{"compound": "HgPt4S5", "space_group": "C2/c", "method": "r2SCAN+rVV10", "lowest optical vibration at Γ [cm⁻¹]": 23, "highest vibration at Γ, with the longitudinal shift [cm⁻¹]": 462}
{"compound": "Cs2HgPdI6", "space_group": "I4/mmm", "method": "r2SCAN+rVV10", "volume [Å³/atom]": 40.7}
{"compound": "strontium tetrafluoroborate", "space_group": "I4/m", "method": "r2SCAN+rVV10", "energy of formation [eV/atom]": -3.49, "experiment": "Sr(BF4)2 (phase not stated): formation enthalpy -921 kcal/mol (298 K)"}
{"compound": "potassium nitrate", "space_group": "Pmmn", "method": "r2SCAN, of the electrons alone, at long wavelengths", "refractive index": 1.522, "birefringence": 0.215, "experiment": "KNO3 (Pnma): refractive index 1.335 (at 589 nm, lower of two listed indices); KNO3 (niter, Pnma): size of the birefringence 0.172 (single crystal, at 589 nm)"}
{"compound": "Li2Si2O5", "space_group": "Ccc2", "method": "DFT-HSE06", "theoretical band gap [eV]": 7.13}
{"compound": "ordered InI₀.₅Br₀.₅", "space_group": "Pmmn", "method": "DFT-r2SCAN", "net moment [μB/atom]": 0.00}
{"compound": "Li3VS4", "space_group": "P-43m", "method": "DFT-r2SCAN", "remark": "without LO-TO splitting", "top optical phonon [cm-1]": 528}
{"compound": "K₂Au₃TlSb₂", "space_group": "R3m", "method": "DFT-PBEsol", "density [g/cm³]": 8.27}
{"compound": "BaHfN2", "space_group": "P4/nmm", "method": "DFT-HSE06", "theoretical band gap [eV]": 2.34, "experiment": "band gap 2.17 eV (polycrystal, optical absorption edge)"}
{"compound": "Y₂O₂(O₂)", "space_group": "C2/m", "method": "DFT-HSE06", "theoretical least direct gap [eV]": 5.23, "density [g/cm³]": 5.02, "energy above competing phases [meV/atom]": 132}
{"compound": "breithauptite (nickel antimonide)", "space_group": "P6₃/mmc", "method": "phonons alone in PBEsol, at 300 K", "mean free path of electrons at 300 K [nm]": 12.2}
{"compound": "Cs2LiF3", "space_group": "Cmcm", "method": "DFT-r2SCAN", "density [g/cm³]": 4.43, "energy above competing phases [meV/atom]": 51, "cohesive energy [eV/atom]": 3.84}
{"compound": "InGaSe2S", "space_group": "Cc", "method": "DFT-r2SCAN", "density [g/cm³]": 4.67, "energy above competing phases [meV/atom]": 24, "cohesive energy [eV/atom]": 3.36}
{"compound": "SbPTe₃", "space_group": "R3m", "method": "r2SCAN+rVV10", "theoretical band gap [eV]": 0.28}
{"compound": "LiCa₂AuP₂", "space_group": "Pnma", "method": "DFT-r2SCAN", "electronic permittivity": 10.25, "lowest optical vibration at Γ [cm⁻¹]": 42, "highest vibration at Γ, with the longitudinal shift [cm⁻¹]": 509}
{"compound": "PtZrSe₄", "space_group": "P3̄m1", "method": "DFT-r2SCAN", "electronic permittivity": 13.82}
{"compound": "Zr2N", "space_group": "P42/mnm", "method": "DFT-r2SCAN", "energy of formation [eV/atom]": -1.38}
{"compound": "Nb₅Sb₄", "space_group": "I4/m", "method": "DFT-r2SCAN", "volume [Å³/atom]": 21.5, "experiment": "volume 21.02 Å³/atom (diffraction)"}
{"compound": "Ho₉Ti₆TaO₂₈", "space_group": "P1", "method": "DFT-r2SCAN", "remark": "4f moments left out", "net moment [μB/atom]": 0.00}
{"compound": "calcium cyanamide", "space_group": "R3̄m", "method": "r2SCAN+rVV10, averaged at 300 K", "mean hole mass [mₑ]": 1.03}
{"compound": "CsGaSe₂", "space_group": "C2/c", "method": "DFT-r2SCAN", "hole mass in the lightest direction [mₑ]": 1.42, "hole mass in the heaviest direction [mₑ]": 20.52, "density-of-states mass of the holes [mₑ]": 3.43, "holes' distance to the next band at their edge [eV]": 0.28, "holes' least distance to the next band, among the states near their edge [eV]": 0.12, "distance from the holes' edge to the other spin's [eV]": 0.00}
{"compound": "CsBiO2", "space_group": "C2/c", "method": "vdW-DF-cx", "net moment [μB/atom]": 0.00}
{"compound": "Ga3Al2SiSb4", "space_group": "C2", "method": "PBEsol, quasi-harmonic to first order", "mean linear thermal expansion at 300 K by PBEsol [10⁻⁶/K]": 5.0, "mean linear thermal expansion from 300 to 1000 K by PBEsol [10⁻⁶/K]": 5.7, "mean Grüneisen parameter at 300 K by PBEsol": 0.57, "thermal pressure coefficient at 300 K by PBEsol [MPa/K]": 0.81}
{"compound": "NaSr₂SbO", "space_group": "Cmcm", "method": "DFT-r2SCAN", "density [g/cm³]": 4.35, "energy above competing phases [meV/atom]": 51, "cohesive energy [eV/atom]": 3.77}